formula & symmetry & case & method & remark & computed smallest direct gap [eV] & measured \\
\hline
trigonal PbAs$_2$CSe$_5$ & P3m1 & - & rev-vdW-DF2 & doubtful: the gap is so narrow that the bands may be crossed or inverted & 0.139 & - \\
orthorhombic KLaZr$_2$O$_6$ & Amm2 & - & DFT (PBE) & - & 3.591 & - \\
hexagonal Sr$_3$GaN$_3$ & P6$_3$/m & - & PBE0@PBE & - & 2.262 & - \\
hexagonal CdSe & P6$_3$mc & - & PBEsol+D3(BJ) & - & 0.711 & CdSe (hexagonal, P63mc): band gap 1.74 eV \\
alpha-CsPbI3 & Pm-3m & at 1 GPa & HSE06@PBE & - & 1.641 & - \\
orthorhombic TaNbO$_5$ & Pmn2$_1$ & -3% (001) biaxial strain & HSE06@PBE & - & 4.493 & - \\
Li4AlTaO6 & Amm2 & +3% biaxial strain in the (100) plane, other dimensions held & DFT-LDA & - & 3.555 & - \\
trigonal MgCdZnO$_3$ & P3m1 & +1% (11-20) biaxial strain & HSE06@PBE & - & 2.613 & - \\
pyrochlore La$_2$Ti$_2$O$_7$ & Fd-3m & under biaxial strain of +3% in the (110) plane, other dimensions fixed & HSEsol & - & 4.141 & unstrained La2Ti2O7 (P21): optical gap 4.0 eV \\
hexagonal BN & P6$_3$/mmc & under biaxial strain of +2% in the (0001) plane, other dimensions fixed & PBE0@PBE & - & 5.454 & BN (hexagonal (layered), P63/mmc): smallest direct gap 6.42 eV (film, 300 K, photocurrent excitation spectroscopy) \\
tetragonal SnS$_2$ & I4/m & -0.75% strain applied along the [001] axis & DFT-LDA & - & 0.239 & unstrained SnS2 (CdI2 type (C6), P-3m1): smallest direct gap 2.88 eV (direct transition, optical absorption) \\
trigonal Ga$_3$PAs$_2$ & P3m1 & under biaxial strain of +1.5% in the (0001) plane, other dimensions fixed & PBE0@PBE & - & 1.662 & - \\
rhombohedral In$_4$AlP$_5$ & R3m & - & HSEsol & - & 1.482 & Al0.2In0.8P (P63mc): band gap 1.8 eV (nanostructure, 300 K, broad cathodoluminescence peak assigned to the shell) \\
trigonal Ga$_2$PAs & P3m1 & applied [11-20]–[1-100] shear of +1.5% & GW (G0W0@PBEsol) & - & 1.462 & GaP0.5As0.5 (alloy, F-43m): smallest direct gap 2.04 eV (polycrystal, 1e+17 carriers per cm³, 300 K, electroreflectance) \\
LiFeN & P63mc & +1.5% uniaxial strain along [0001] & GW (G0W0@PBE) & - & 0.675 & - \\
CSi9 & I-4 & +1.5% shear strain between [100] and [001] & HSE03 & - & 1.541 & - \\
tetragonal LaYGa$_2$O$_6$ & P4/mmm & - & HSE06@PBE & - & 5.264 & - \\
trigonal Cd$_3$ZnS$_4$ & P3m1 & at the lattice parameters of Cd$_3$ZnSe$_4$ & HSE06@PBE & - & 1.692 & - \\
wurtzite InP & P6$_3$mc & - & r2SCAN0 & - & 2.233 & InP (P63mc): band gap 1.42 eV (nanostructure, 300 K, photoluminescence) \\
tetragonal Pb$_2$HfZrO$_6$ & I4mm & - & DFT (PBE) & - & 2.676 & - \\
ScInN2 & R-3m & at 4 GPa & PBE0 & - & 4.638 & - \\
orthorhombic Sr$_2$BiTaO$_6$ & Pmm2 & - & vdW-DF2 & - & 2.198 & - \\
trigonal HgZnSe$_2$ & P3m1 & +0.8% (10-10) biaxial strain & DFT-LDA & doubtful: the gap is so narrow that the bands may be crossed or inverted & 0.042 & - \\
hexagonal BeLa$_2$As$_2$Te & P-6m2 & - & hybrid DFT (HSE06) & - & 2.184 & - \\